Q: What does PET-OMat-S (machine-learned potential) give for tetragonal PbSnSeTe (P4/mmm) (uniaxially strained by -1% along [110])?
A: The volume is 32 Å^3/atom.

Q: What does GGA-PBE give for Al2TaNbO8 (Cm) (-2% biaxial strain in the (010) plane)?
A: The volume is 12 Å^3/atom.

Q: What does GGA-PBE give for hexagonal In3V3N8 (P-6) ((0001) in-plane biaxial strain of -2.4%)?
A: The lattice parameter a is 8.456 Å, the c lattice constant is 3.338 Å, the ρ_calc is 4.895 g/cc, the mean distance to the closest neighbouring atom is 1.851 Å, the min. V–1NN distance is 1.725 Å and the d_max from V to its first coordination shell is 1.865 Å.

Task: estimate the PET-OMat-S (machine-learned potential) result for B2 cobalt aluminide (Pm-3m) ((001) in-plane biaxial strain of +2%).
Answer: volume 12 Å^3/atom

Q: What does GGA-PBEsol give for cubic cobalt diselenide (Pa-3) (uniaxially strained by -1% along [111])?
A: The volume is 16 Å^3/atom.
When unstrained CoSe2 (Pa-3) is measured, the volume is 16.76 Å³/atom (diffraction).

Task: estimate the LDA result for trigonal ordered AlSe0.75S0.25 (P3m1).
Answer: electron effective mass m* 0.57 m₀

Q: What does GGA-PBEsol give for orthorhombic ordered W0.5Mo0.5S3 (Amm2)?
A: The volume is 30 Å^3/atom.

Task: estimate the Stillinger-Weber (force field) result for a sheet of MoSSe (+2% biaxial strain in its plane).
Answer: energy difference ΔE with respect to the unstrained lattice 9.263 meV atom⁻¹ and average in-plane stress (tensile positive) 2.365 N/m

Task: estimate the GGA-PBE result for rhombohedral NaTaO3 (sodium tantalum oxide) (R-3).
Answer: electron effective mass m* 2.01 m₀

Task: estimate the AM05 result for orthorhombic PdFe2 (Fmmm) (using the MnFe2 cell parameters).
Answer: net spin moment 1.6 μ_B/atom

Q: What does RPBE give for trigonal ordered CuIn0.5Al0.5O2 (P-3m1)?
A: The electron effective mass m* is 0.47 m₀.

Q: What does EAM (force field) give for Ti2MoAl (Fm-3m) (remark: without LO-TO splitting)?
A: The highest optical phonon frequency at Γ is 268 cm^-1.

Q: What does GGA-PBE give for hexagonal Na6AsBi (P-6m2)?
A: The calculated energy band gap is 0.0 eV.

Task: estimate the GGA-PBE result for tetragonal Y2CrSn8 (P4/mmm).
Answer: ΔE_f -0.2 eV atom⁻¹

Task: estimate the SevenNet-0 (machine-learned potential) result for cubic titania (Fm-3m).
Answer: bulk modulus 264 GPa
As measured, TiO2 (rutile, P42/mnm) has a bulk modulus of 215.5 GPa (adiabatic, ultrasonic).

Q: What does vdW-DF-C09 give for cubic CsLaFeTaO6 (F-43m) (remark: doubtful: it includes the strain energy of another functional's geometry)?
A: The ΔE_f is -2.6 eV atom⁻¹.